compound	symmetry	system	functional	atomic volume [A^3/atom]	lab value
Mn₂Rh₂BiSb	No. 115	-	PBEsol	18.8	-
zinc-blende BeSe	F-43m	at 5 GPa	r2SCAN	16.3	-
AuCrS₂	No. 166	ε_biax = -1% in the (10-10) plane	HSE06	19.2	unstrained AuCrS2 (R3m): volume = 18.78 Å³/atom (diffraction)
PbSnSSe	No. 8	-	MACE-MPA-0 (machine-learned potential)	28.5	-